TaNbCo3Al3 [P4mm], neutral Ta on the Nb site, 32-site supercell / r²SCAN+rVV10 / density of states N(E) averaged over approximately E_F ± 0.4 eV: 0.601 states/eV per atom / spin polarization near E_F: -7.56 % / net μ_spin per cell: 13.92 μB / maximum local spin moment: 1.435 μB
Co21Ga2B6 [Fm-3m] / optPBE-vdW (remark: doubtful: it includes the strain energy of another functional's geometry) / formation energy from the elements: -0.17 eV per atom
SnPtS2Te2(110) surface [Imm2], film thickness 10.8 Å / PBEsol / calculated lowest direct band-gap energy E_dir: 0.272 eV
FeCoNi3 [P3m1] / r2SCAN / density of states N(E) averaged over approximately E_F ± 0.4 eV: 0.929 states/eV per atom / spin polarization near E_F: -71.04 % / maximum local spin moment: 2.772 μB
Ca2CoNiN2 [Pmmm], Os dopant on a Co site, 1/4 substitution / r2SCAN (remark: doubtful: the cells may be in different spin or electronic states, so their differences needn't come from the stated change) / substitution energy E_sub: -0.03 eV
Ga2Al3As3Sb2(100) surface [I-4m2], film thickness 4.2 Å / HSE06 / calculated energy gap: 1.81 eV
ZrTa5Ir2 [P-4m2] / r2SCAN / formation energy from the elements: -0.51 eV per atom
ScNiZn3 [Pm-3m], neutral Zn interstitial, 30-atom cell / mTASK / density of states N(E) averaged over approximately E_F ± 0.4 eV: 0.370 states/eV per atom
Ag4Pt5 [I4/mmm] / PBEsol / density of states N(E) averaged over approximately E_F ± 0.4 eV: 0.930 states/eV per atom / G_VRH: 56.50 GPa / Young's modulus E in the Hill approximation: 154.8 GPa / c11: 303.6 GPa / c12: 125.5 GPa / c13: 168.3 GPa
In2GaAlAs4 [Amm2] / GW (G0W0 from PBE) / calculated energy gap: 0.78 eV
InGa2P3 [P3m1], neutral Ga vacancy (site 1 of 4), 36-site supercell / PBEsol (remark: doubtful) / net μ_spin per cell: 0.203 μB / maximum local spin moment: 0.023 μB
Ga2PAs [Pca21] / PBEsol (remark: doubtful: the gap is so narrow that the bands may be crossed or inverted) / calculated energy gap: 0.12 eV [experimental value: Ga2PAs (alloy, F-43m): band gap = 2.0 eV (300 K)]
Fe6PtPdNi2(110) surface [P4mm], film thickness 3.7 Å / HSEsol (remark: doubtful: it includes the strain energy of another functional's geometry) / surface energy: 2.19 J m-2
UHg2(11-20) surface [P6/mmm], film thickness 5.1 Å / PBEsol / density of states N(E) averaged over approximately E_F ± 0.2 eV: 2.255 states/eV per atom / spin polarization near E_F: 54.79 % / maximum local spin moment: 2.687 μB
Hf2TaS4Se2 [P-3m1] / HSE12s / density of states N(E) averaged over approximately E_F ± 0.4 eV: 0.253 states/eV per atom
LaZnAs2, (100) film, thickness t ≈ 8 Å (ordered-cell indices), Ag substitution at the outermost Zn sites / HSE06 (remark: doubtful: this k-mesh is coarse for a metal) / vacuum work function: 3.50 eV
RhCu5 [R32] / HSE12 / calculated energy gap: 0.00 eV
SrNi2Ga2 [Cmme], Pd dopant on a Ni site (5-fold site), 1/12 substitution / r²SCAN+rVV10 / substitution energy E_sub: -0.97 eV
InGa5P6 [R3], neutral P interstitial, 24-site supercell, all Δμ = 0 relative to the elemental phases / r2SCAN / defect formation enthalpy ΔH_f: 3.19 eV
YZrZn2 [Fm-3m] / PET-MAD-S 1.6 (machine-learned potential) / atomic volume: 20.5 A^3/atom
Zr3Nb3C2N4 [P4mm], Pb dopant on a Nb site (site 1 of 3), 1/12 substitution / PET-OMAD-S (machine-learned potential) / substitution energy E_sub: 5.37 eV
Hf2Te3 [R-3] / r2SCAN / density of states N(E) averaged over approximately E_F ± 0.4 eV: 0.446 states/eV per atom
KH3Cu2P2O8F2 [C2/m], neutral O vacancy (site 3 of 3), 36-site supercell, all Δμ = 0 relative to the elemental phases / r2SCAN / defect formation enthalpy ΔH_f: 4.04 eV
IrRhAl4 [C2/m] / r2SCAN / minimum atomic pair distance r_min: 2.606 Å